Calculated properties

## LiHgB3O6 (#14)
HSE06 hybrid DFT results
remark: without LO-TO splitting
ω_max(Γ): 1578 cm^-1

## Sr3WO6 (P21/c)
r2SCAN meta-GGA results
remark: without LO-TO splitting
ω_max(Γ): 799 cm^-1

## Na2ZnSnS4 (#82)
r²SCAN+rVV10 results
remark: without LO-TO splitting
ω_max(Γ): 363 cm^-1

## 3R-MoS2 (#160)
r²SCAN+rVV10 results
remark: without LO-TO splitting
ω_max(Γ): 469 cm^-1
experiment: MoS2 (P63/mmc): highest zone-centre phonon 470 cm⁻¹ (300 K, infrared reflectivity)

## alpha-MoO3 (Pnma)
r²SCAN+rVV10 results
remark: without LO-TO splitting
ω_max(Γ): 1058 cm^-1
experiment: highest zone-centre phonon 994 cm⁻¹ (orthorhombic alpha, powder, micro-Raman)

## K2Zr(BO3)2 (#166)
r2SCAN meta-GGA results
remark: without LO-TO splitting
ω_max(Γ): 1217 cm^-1

## rock-salt PbTe
GGA-PBEsol results
remark: without LO-TO splitting
ω_max(Γ): 45 cm^-1
experiment: highest zone-centre phonon 25.81 cm⁻¹ (rocksalt, single crystal, 100 K, inelastic neutron scattering)

## Ba2ZrN2Cl2 (#139)
r²SCAN+rVV10 results
remark: without LO-TO splitting
ω_max(Γ): 426 cm^-1

## rock-salt TlBr (Fm-3m)
r²SCAN+rVV10 results
remark: without LO-TO splitting
ω_max(Γ): 64 cm^-1
experiment: TlBr (Pm-3m): zone-centre TO phonon 43 cm⁻¹ (infrared reflectivity oscillator fit)

## CsPO3 (#14)
HSE06 hybrid DFT results
remark: without LO-TO splitting
ω_max(Γ): 1286 cm^-1

## KCa4(BO3)3 (#40)
r2SCAN meta-GGA results
remark: without LO-TO splitting
ω_max(Γ): 1313 cm^-1

## CsLaW2O8 (#126)
r2SCAN meta-GGA results
remark: without LO-TO splitting
ω_max(Γ): 963 cm^-1

## Sr2HgMoO6 (C2/m)
r2SCAN meta-GGA results
remark: without LO-TO splitting
ω_max(Γ): 771 cm^-1

## ordered Na0.5Li0.5BeF3 (#15)
r²SCAN+rVV10 results
remark: without LO-TO splitting
ω_max(Γ): 968 cm^-1

## K2Li2Be3F10 (#18)
r²SCAN+rVV10 results
remark: without LO-TO splitting
ω_max(Γ): 965 cm^-1

## BaAg2Se2 (#141)
r²SCAN+rVV10 results
remark: without LO-TO splitting
ω_max(Γ): 243 cm^-1

## Cu2ZrSeI4 (I4)
r²SCAN+rVV10 results
remark: without LO-TO splitting
ω_max(Γ): 208 cm^-1

## Cs4Na3Ac7O14 (#160)
r2SCAN meta-GGA results
remark: without LO-TO splitting
ω_max(Γ): 412 cm^-1

## Sr2LaNbO6 (#4)
r2SCAN meta-GGA results
remark: without LO-TO splitting
ω_max(Γ): 726 cm^-1

## Sm3BiO7 (Amm2)
r2SCAN meta-GGA results
remark: without LO-TO splitting
ω_max(Γ): 730 cm^-1

## La3CuGeO7 (#173)
r2SCAN meta-GGA results
remark: without LO-TO splitting
ω_max(Γ): 756 cm^-1

## Ba3Ga3TaSi2O14 (#150)
r2SCAN meta-GGA results
remark: without LO-TO splitting
ω_max(Γ): 998 cm^-1

## NaLuF4 (#14)
r2SCAN meta-GGA results
remark: without LO-TO splitting
ω_max(Γ): 540 cm^-1

## NaBiO2 (C2/c)
r2SCAN meta-GGA results
remark: without LO-TO splitting
ω_max(Γ): 494 cm^-1

## LiZnSb (#216)
r2SCAN meta-GGA results
remark: without LO-TO splitting
ω_max(Γ): 291 cm^-1

## TlGa2VSe6 (#1)
r²SCAN+rVV10 results
remark: without LO-TO splitting
ω_max(Γ): 386 cm^-1

## BaZnO2 (#152)
r²SCAN+rVV10 results
remark: without LO-TO splitting
ω_max(Γ): 638 cm^-1

## Rb2SnF6 (#164)
r2SCAN meta-GGA results
remark: without LO-TO splitting
ω_max(Γ): 564 cm^-1

## LiPbSCl (#123)
r2SCAN meta-GGA results
remark: without LO-TO splitting
ω_max(Γ): 172 cm^-1

## ScGaO3 (#194)
r2SCAN meta-GGA results
remark: without LO-TO splitting
ω_max(Γ): 692 cm^-1

## CsAsO3 (#28)
r2SCAN meta-GGA results
remark: without LO-TO splitting
ω_max(Γ): 956 cm^-1

## wurtzite Ge0.5Si0.5 (#186)
HSE06+D3 results
remark: without LO-TO splitting
ω_max(Γ): 432 cm^-1
experiment: Ge0.5Si0.5 (diamond-type random alloy, Fd-3m): highest zone-centre phonon 490 cm⁻¹ (film, 300 K, Raman scattering)